Simulation summary

Task: estimate the BLYP result for Sc3CoNi2 (space group P4/mmm).
Answer: average DOS within approximately ±0.2 eV of the Fermi level 0.635 states/eV per atom, near-EF spin polarization 3.95 % and highest spin magnetic moment among all atomic sites 0.584 μ_B

Task: estimate the HISS result for Mg3Sc4Zr (space group P4/mmm, no. 123).
Answer: average DOS within approximately ±0.2 eV of the Fermi level 0.591 states/eV per atom

Q: What does HSE06 give for TaW2Ti (space group Imm2, no. 44) (fixed TaW2Mo cell)?
A: The average DOS within approximately ±0.2 eV of the Fermi level is 0.689 states/eV per atom and the average Fermi velocity is 5.129 10⁵ m/s.

Task: estimate the MS-PBEl result for Rh4CuAl5 (space group P-6m2).
Answer: average DOS within approximately ±0.2 eV of the Fermi level 0.597 states/eV per atom

Q: What does rSCAN give for Sc3Zr (space group P4/mmm)?
A: The average DOS within approximately ±0.2 eV of the Fermi level is 1.481 states/eV per atom and the average Fermi velocity is 2.344 10⁵ m/s.

Q: What does GGA-PBEsol give for YLu3Sb2Te2 (space group Cm, no. 8)?
A: The average DOS within approximately ±0.2 eV of the Fermi level is 0.399 states/eV per atom.

Task: estimate the LDA result for famatinite Cu3SbS4 (space group I-42m).
Answer: average DOS within approximately ±0.2 eV of the Fermi level 0.261 states/eV per atom

Q: What does r²SCAN+rVV10 give for ScTiPd2 (space group P4/mmm)?
A: The average DOS within approximately ±0.2 eV of the Fermi level is 1.086 states/eV per atom and the average Fermi velocity is 3.451 10⁵ m/s.

Task: estimate the GGA-PBEsol result for Y2Co2RhSn (space group C2/m, no. 12).
Answer: average DOS within approximately ±0.2 eV of the Fermi level 0.955 states/eV per atom, near-EF spin polarization -31.62 %, GH 45.86 GPa, modulus of elasticity (Hill average) 122.8 GPa, highest spin magnetic moment among all atomic sites 0.392 μ_B and Voigt-Reuss-Hill Poisson ratio ν_VRH 0.338

Q: What does v2-sregTM give for GaIn3As4 (space group P-3m1, no. 164) ([1-100]–[0001] shear strain: +3%) (remark: doubtful)?
A: The average DOS within approximately ±0.2 eV of the Fermi level is 0.387 states/eV per atom.

Q: What does HSE06 give for VW2 (space group I4/mmm, no. 139)?
A: The average DOS within approximately ±0.2 eV of the Fermi level is 0.405 states/eV per atom and the average Fermi velocity is 7.539 10⁵ m/s.

Task: estimate the HSE06 result for SrScAg5 (space group I-4m2, no. 119).
Answer: average DOS within approximately ±0.2 eV of the Fermi level 0.404 states/eV per atom

Task: estimate the HSE06 result for ZrVN2 (space group Pmma, no. 51).
Answer: average DOS within approximately ±0.2 eV of the Fermi level 0.235 states/eV per atom, near-EF spin polarization -7.28 % and highest spin magnetic moment among all atomic sites 1.361 μ_B

Q: What does AM05 give for MgNiO2 (space group I41/amd, no. 141) (remark: not the ground state)?
A: The average DOS within approximately ±0.2 eV of the Fermi level is 0.435 states/eV per atom, the near-EF spin polarization is 8.70 % and the highest spin magnetic moment among all atomic sites is 0.923 μ_B.

Task: estimate the r²SCAN result for Heusler FeCo2Ga ((001) biaxial strain, ε∥ = +2.4%, ε⊥ = 0).
Answer: average DOS within approximately ±0.2 eV of the Fermi level 0.537 states/eV per atom, average Fermi velocity 4.008 10⁵ m/s, near-EF spin polarization -32.28 %, highest spin magnetic moment among all atomic sites 3.007 μ_B, E(ε) − E(0) 16.95 meV per atom and average of the two in-plane principal stresses (tension taken as positive) 9.005 GPa

Q: What does HSE03 give for Ni3Si (space group Pm-3m, no. 221) (+2% [110] uniaxial strain, lateral dimensions fixed)?
A: The average DOS within approximately ±0.2 eV of the Fermi level is 0.402 states/eV per atom, the average Fermi velocity is 1.888 10⁵ m/s, the E(ε) − E(0) is 4.800 meV per atom and the uniaxial stress (tension positive) is 7.124 GPa.

Q: What does WC give for PdIn (space group Pm-3m) (+1.6% uniaxial strain along [110])?
A: The average DOS within approximately ±0.2 eV of the Fermi level is 0.368 states/eV per atom and the average Fermi velocity is 9.576 10⁵ m/s.

Task: estimate the SCAN result for Mg3Cu2In (space group P4/mmm, no. 123) ((001) biaxial strain, ε∥ = +1.5%, ε⊥ = 0).
Answer: average DOS within approximately ±0.2 eV of the Fermi level 0.290 states/eV per atom

Task: estimate the HSE06 result for Sn4CdTe5 (space group I4/m, no. 87).
Answer: average DOS within approximately ±0.2 eV of the Fermi level 0.080 states/eV per atom, GH 24.17 GPa, modulus of elasticity (Hill average) 61.31 GPa, Voigt-Reuss-Hill Poisson ratio ν_VRH 0.269, polycrystalline longitudinal sound velocity 3.425 km/s and S-wave velocity of the polycrystalline material 1.927 km/s

Task: estimate the LDA result for ZnZr3 (space group Pmmn).
Answer: average DOS within approximately ±0.2 eV of the Fermi level 1.018 states/eV per atom

Q: What does HISS give for NbRh3 (space group Pm-3m, no. 221) (biaxially strained by -3% in the (111) plane)?
A: The average DOS within approximately ±0.2 eV of the Fermi level is 0.308 states/eV per atom, the average Fermi velocity is 7.710 10⁵ m/s, the E(ε) − E(0) is 59.45 meV per atom and the average of the two in-plane principal stresses (tension taken as positive) is -24.10 GPa.

Q: What does AM05 give for γ-MoC (space group P-6m2) (+2% biaxial strain in the (0001) plane)?
A: The average DOS within approximately ±0.2 eV of the Fermi level is 0.221 states/eV per atom, the average Fermi velocity is 5.671 10⁵ m/s, the E(ε) − E(0) is 18.88 meV per atom and the average of the two in-plane principal stresses (tension taken as positive) is 14.91 GPa.

Q: What does HISS give for L12 Mn3Ge?
A: The average DOS within approximately ±0.2 eV of the Fermi level is 0.433 states/eV per atom, the near-EF spin polarization is -48.53 % and the highest spin magnetic moment among all atomic sites is 4.542 μ_B.
Experimentally, it has an ordered moment of 0.87 μB (powder, for Mn, saturation magnetisation per Mn).

Q: What does HSE06 give for CaPdGa2Ge (space group I4mm, no. 107)?
A: The average DOS within approximately ±0.2 eV of the Fermi level is 0.238 states/eV per atom.

Task: estimate the v2-sregTM result for SnGe2C (space group R3m, no. 160) (biaxially strained by +1% in the (0001) plane).
Answer: average DOS within approximately ±0.2 eV of the Fermi level 0.054 states/eV per atom

Q: What does LDA give for Ga4AlN4As (space group I-4m2) (at 20 GPa)?
A: The average DOS within approximately ±0.2 eV of the Fermi level is 0.078 states/eV per atom.

Q: What does HSE03 give for ZnCu (space group P-6m2, no. 187)?
A: The average DOS within approximately ±0.2 eV of the Fermi level is 0.264 states/eV per atom and the average Fermi velocity is 11.93 10⁵ m/s.

Task: estimate the HSE06 result for Nb6NiGa (space group Pm-3, no. 200).
Answer: average DOS within approximately ±0.2 eV of the Fermi level 1.090 states/eV per atom

Q: What does MS1 give for Ru2CuNi (space group P4mm) (on the lattice of Ru2PtNi)?
A: The average DOS within approximately ±0.2 eV of the Fermi level is 1.121 states/eV per atom and the average Fermi velocity is 3.371 10⁵ m/s.

Q: What does SCAN give for AgCuS (space group P63/mmc) (on the lattice of NaCuS)?
A: The average DOS within approximately ±0.2 eV of the Fermi level is 0.058 states/eV per atom.

Task: estimate the OFR2 result for BaRuIrAs2 (space group I-4m2, no. 119).
Answer: average DOS within approximately ±0.2 eV of the Fermi level 0.447 states/eV per atom

Q: What does HSE06 give for VMoC (space group P31m)?
A: The average DOS within approximately ±0.2 eV of the Fermi level is 0.427 states/eV per atom.